SnRh4Ba2Sb3 (P-4m2, No. 115) by r²SCAN -> calculated band gap 0.00 eV
K3CmSi2O7 (P6_3/mmc, No. 194) by HSE06 -> calculated band gap 4.60 eV
bismuth oxide (Pbcn, No. 60) by r²SCAN -> calculated band gap 2.39 eV [observed: Bi2O3 (phase not stated): band gap = 2.8 eV (n-type electrode)]
CrLi5Cl8 (Cmmm, No. 65) by HSE06 -> calculated band gap 4.19 eV
IrPdTeO6 (P-31c, No. 163) by HSE06 -> calculated band gap 0.58 eV
Au2Ag2Sr7 (Imm2, No. 44) by r²SCAN -> calculated band gap 0.00 eV
α-LiFeO2-type lithium indium oxide by HSE06 -> calculated band gap 3.39 eV [observed: band gap = 4.0 eV (tetragonal, powder, UV-vis diffuse reflectance)]
Sr2Pt4InAs3 (P-4m2) by r²SCAN -> calculated band gap 0.00 eV
Ru2NiZrB (P4/mmm, No. 123) by r²SCAN -> calculated band gap 0.00 eV
PbAg2CaCl8 (P2/m, No. 10) by r2SCAN+rVV10 -> calculated band gap 0.00 eV
Be2RaSi2O7 (Pmn2_1, No. 31) by HSE06 -> calculated band gap 7.30 eV
IrSr3O6 (P1, No. 1) by HSE06 -> calculated band gap 1.92 eV
C5H11O6P (P-1, No. 2) by HSE06 -> calculated band gap 7.12 eV
CoIr3 (Pmmn) by HSE06 -> calculated band gap 0.00 eV
AgBaNaGeS4 (I-4, No. 82) by HSE06 -> calculated band gap 2.71 eV
VScLiCl6 (P-31c, No. 163) by r2SCAN+U -> calculated band gap 2.20 eV
rhombohedral yttrium oxyfluoride by GW (G₀W₀@r2SCAN) -> calculated band gap 7.62 eV [observed: band gap = 7.2 eV (powder)]
Ga4AuTe7 (Pmn2_1, No. 31) by HSE06 -> calculated band gap 0.00 eV
AlCa3Sb3 (Pnma, No. 62) by HSE06 -> calculated band gap 0.76 eV [observed: band gap = 0.65 eV]
In2CaGe2 (P-3m1, No. 164) by HSE06 -> calculated band gap 0.00 eV
LuK2IO6 (Fm-3m, No. 225) by HSE06 -> calculated band gap 4.01 eV
CuPtPd6 (P4/mmm, No. 123) by r²SCAN -> calculated band gap 0.00 eV
PuNpK2Se4 (P2/m, No. 10) by HSE06 -> calculated band gap 1.54 eV
YSc2IO8 (Cmmm) by HSE06 -> calculated band gap 3.29 eV
CsPrSe2O8 (P-3, No. 147) by r²SCAN (remark: 4f levels left out) -> calculated band gap 4.94 eV
Hf2NiLaN4 (Cmcm, No. 63) by HSE06 -> calculated band gap 0.21 eV
Sn2In2Se5 (C2/m, No. 12) by HSE06 -> calculated band gap 0.33 eV
Sc4IrBi2 (I4/mcm) by HSE06 -> calculated band gap 0.00 eV
ZrIn2I4Cl2 (C2/m, No. 12) by HSE06 -> calculated band gap 2.23 eV
Cs8H3Br4Cl (R-3m) by HSE06 -> calculated band gap 4.21 eV
CaTlTeI (R3m, No. 160) by HSE06 -> calculated band gap 2.64 eV
CoNi3Se4 (P-43m, No. 215) by HSE06 -> calculated band gap 0.00 eV